{"formula": "CaTeO₃", "sg": "P2₁", "xc": "a hybrid's calculation of manganese's light (HSE06 ΔSCF on r2SCAN+U's structure, scaled to measurement)", "photon energy of Mn(II) emission [eV]": 1.621}